{"compound": "SrSc2HfO6", "space_group": "P4/mmm, tetragonal", "method": "r2SCAN meta-GGA", "harmonic mean of the directional hole effective masses [mₑ]": 1.057}
{"compound": "Co2AlSn2", "space_group": "P-3m1", "method": "DFT-LDA", "volume [Å³/atom]": 15.4}
{"compound": "SnIn2Se4", "space_group": "R3m, rhombohedral", "system": "10% unlike-species pairs, R3m ordering", "method": "rev-vdW-DF2", "volume [Å³/atom]": 26.0}
{"compound": "W2Sn3S2Se8", "space_group": "P3m1, trigonal", "method": "DFT-LDA", "electronic DOS in a window of about ±0.4 eV centered on the Fermi energy [states/eV per atom]": 0.304}
{"compound": "LiNbO3-type TiNiO3", "method": "rSCAN", "remark": "not the ground state", "total magnetic moment per atom [μB per atom]": 0.40, "experiment": "TiNiO3 (R-3): saturation moment per atom = 0.446 μB (in a saturating field, 1.5 K, pulsed-field magnetisation)"}
{"compound": "LaAgSeSO8", "space_group": "P3m1, trigonal", "method": "r2SCAN meta-GGA", "remark": "doubtful", "harmonic mean of the directional hole effective masses [mₑ]": 4.968}
{"compound": "Cs3KAg2As2", "space_group": "Pm, monoclinic", "method": "TPSS", "volume [Å³/atom]": 36.0}
{"compound": "tin(IV) selenide", "space_group": "P6_3/mmc, hexagonal", "method": "HSE06 hybrid DFT", "remark": "doubtful: it includes the strain energy of another functional's geometry", "enthalpy of formation [eV/atom]": -0.08, "experiment": "SnSe2 (P-3m1): formation enthalpy = -120 kJ/mol (298 K, thermochemical tables)"}